Calculated properties

We ran GGA-PBEsol on Al4N2PAs (I-42m) and found that its cell volume per atom is 15.2 Å³ per atom.
When orthorhombic CuPtY2 (Amm2) is calculated with GGA-PBEsol, the cell volume per atom is 21.2 Å³ per atom.
We ran r²SCAN+SOC on orthorhombic Zn3Au2CuPd6 (Cmmm) (at 20 GPa) and found that its cell volume per atom is 13.3 Å³ per atom.
When hcp Co is calculated with DFT-LDA, the cell volume per atom is 10.1 Å³ per atom. Experiment gives it a volume of 11.07 Å³/atom (diffraction).